Simulation summary

[PBE] rutile HfO2: density = 9.181 g/cm3, avg. NN distance rNN = 2.095 Å, unit cell dimension a = 4.859 Å, length of lattice vector c = 3.224 Å, shortest interatomic distance involving Hf = 2.095 Å [expt.: HfO2 (tetragonal, P42/nmc): density = 10 g/cm³ (high-temperature form)]
[PBE] PbCdS2 (R3m): density = 5.208 g/cm3, avg. NN distance rNN = 2.665 Å, unit cell dimension a = 4.253 Å, length of lattice vector c = 46.86 Å, first-shell ⟨d⟩ at the S site = 2.703 Å
[PBEsol] ordered In0.5Ga0.5 (Pm-3m): density = 7.048 g/cm3, avg. NN distance rNN = 3.045 Å, unit cell dimension a = 3.516 Å, average distance from the Ga site to its 8 nearest neighbors = 3.045 Å
[PBEsol] In2BP3 (P3m1): density = 4.481 g/cm3, avg. NN distance rNN = 2.258 Å, unit cell dimension a = 3.839 Å, length of lattice vector c = 9.678 Å, average distance from the B site to its 4 nearest neighbors = 2.202 Å
[r2SCAN] LiCu3O2 (Pn-3m): density = 6.046 g/cm3, avg. NN distance rNN = 2.171 Å, unit cell dimension a = 5.015 Å, average distance from the Cu site to its 4 nearest neighbors = 2.171 Å
[PBE] La3GdPt4Bi4 (P-43m), -0.75% uniaxial strain along [001]: density = 10.97 g/cm3, avg. NN distance rNN = 2.976 Å, distance from gadolinium to the closest atom in its first coordination shell = 2.932 Å, first-shell Gd bond distance (max.) = 2.932 Å, average Poisson strain = 0.210 %
[LDA] LaCeB8C4 (I4/mmm): density = 5.464 g/cm3, avg. NN distance rNN = 1.744 Å, unit cell dimension a = 5.835 Å, length of lattice vector c = 7.383 Å, average distance from the Ce site to its 24 nearest neighbors = 2.924 Å
[PBE] ordered Mg1.5Cd0.5CoTe3 (Pm): density = 4.649 g/cm3, avg. NN distance rNN = 2.695 Å, unit cell dimension a = 7.715 Å, b-axis length = 4.464 Å, length of lattice vector c = 11.09 Å, β angle of the conventional unit cell = 90.10 °
[PBEsol] RuCu3 (P-6m2): density = 10.06 g/cm3, avg. NN distance rNN = 2.536 Å, unit cell dimension a = 2.570 Å, length of lattice vector c = 8.413 Å, average distance from the Ru site to its 12 nearest neighbors = 2.598 Å
[PBE+D3(BJ)] MgSnO2 (P4mm): density = 4.251 g/cm3, avg. NN distance rNN = 2.055 Å, unit cell dimension a = 3.865 Å, length of lattice vector c = 4.576 Å, average distance from the Mg site to its 4 nearest neighbors = 2.001 Å
[PBEsol] MgCu2-type SrAl2 (Fd-3m): density = 3.407 g/cm3, avg. NN distance rNN = 3.067 Å, unit cell dimension a = 8.203 Å, average distance from the Sr site to its 16 nearest neighbors = 3.439 Å [expt.: a = 8.325 Å; SrAl2 (orthorhombic, Imma): density = 3.12 g/cm³]
[PBE] Sn2CSi (Pmm2): density = 5.371 g/cm3, avg. NN distance rNN = 2.190 Å, unit cell dimension a = 3.148 Å, b-axis length = 4.264 Å, length of lattice vector c = 6.392 Å, average distance from the C site to its 4 nearest neighbors = 2.117 Å
[PBE] Lu2ScAl9 (P-3m1): density = 4.894 g/cm3, avg. NN distance rNN = 2.925 Å, unit cell dimension a = 5.869 Å, length of lattice vector c = 7.254 Å, average distance from the Al site to its 12 nearest neighbors = 2.944 Å
[PBEsol] La2Pd2GaAs (Imm2): density = 7.873 g/cm3, avg. NN distance rNN = 2.710 Å, unit cell dimension a = 4.097 Å, b-axis length = 4.196 Å, length of lattice vector c = 15.59 Å, average distance from the Pd site to its 3 nearest neighbors = 2.499 Å
[PBEsol] Ag2SbPS4 (C2/m): density = 5.559 g/cm3, avg. NN distance rNN = 2.585 Å, unit cell dimension a = 12.34 Å, b-axis length = 3.749 Å, length of lattice vector c = 6.522 Å, β angle of the conventional unit cell = 100.3 °
[PBEsol] ReCuPt4Ga2 (R-3m) (remark: doubtful): density = 16.79 g/cm3, length of lattice vector c = 21.68 Å
[PBE] B20 MnSi (P213), -0.5% biaxial strain in the (001) plane: density = 5.980 g/cm3, avg. NN distance rNN = 2.283 Å, distance from silicon to the closest atom in its first coordination shell = 2.283 Å, first-shell Si bond distance (max.) = 2.802 Å, out-of-plane strain ε⊥ for the (001) orientation = 0.298 % [expt.: unstrained MnSi (cubic, P213): density = 5.9 g/cm³]
[r2SCAN] hexagonal close-packed Ti: density = 4.582 g/cm3, avg. NN distance rNN = 2.874 Å, unit cell dimension a = 2.938 Å, length of lattice vector c = 4.640 Å, average distance from the Ti site to its 12 nearest neighbors = 2.906 Å [expt.: density = 4.5 g/cm³ (wire), a = 2.95, c = 4.7 Å (hcp (A3))]
[rev-vdW-DF2] ZnO (P4/mmm): density = 4.691 g/cm3, avg. NN distance rNN = 2.008 Å, unit cell dimension a = 2.840 Å, average distance from the Zn site to its 4 nearest neighbors = 2.008 Å [expt.: ZnO (zincite, P63mc): density = 5.6 g/cm³]
[PBEsol] CdHgZnSe3 (P3m1): density = 6.453 g/cm3, avg. NN distance rNN = 2.542 Å, unit cell dimension a = 4.196 Å, length of lattice vector c = 10.38 Å, average distance from the Se site to its 4 nearest neighbors = 2.582 Å
[PBEsol] ScGaSb2 (C2221): density = 6.528 g/cm3, avg. NN distance rNN = 2.814 Å, unit cell dimension a = 4.161 Å, b-axis length = 20.73 Å, length of lattice vector c = 4.226 Å, average distance from the Sc site to its 10 nearest neighbors = 3.104 Å
[r2SCAN] HfWN (Cm): density = 15.49 g/cm3, avg. NN distance rNN = 2.123 Å, unit cell dimension a = 5.318 Å, b-axis length = 9.176 Å, length of lattice vector c = 4.959 Å, β angle of the conventional unit cell = 90.00 °
[rev-vdW-DF2] WReTe4 (P-6m2): density = 9.485 g/cm3, avg. NN distance rNN = 2.720 Å, unit cell dimension a = 3.600 Å, length of lattice vector c = 13.74 Å, average distance from the W site to its 6 nearest neighbors = 2.748 Å
[PBEsol] BaCaMg4Bi4 (P2/m): density = 5.844 g/cm3, avg. NN distance rNN = 3.012 Å, unit cell dimension a = 7.918 Å, b-axis length = 4.807 Å, length of lattice vector c = 8.291 Å, β angle of the conventional unit cell = 90.30 °